Simulation summary

aluminium / EAM (force field) / volume per atom: 16.6 Å^3/atom [measured: volume = 16.60 Å³/atom (diffraction)]
trigonal HfZrVN₃ (P3m1, trigonal) / DFT (PBE) (remark: doubtful) / volume per atom: 10.9 Å^3/atom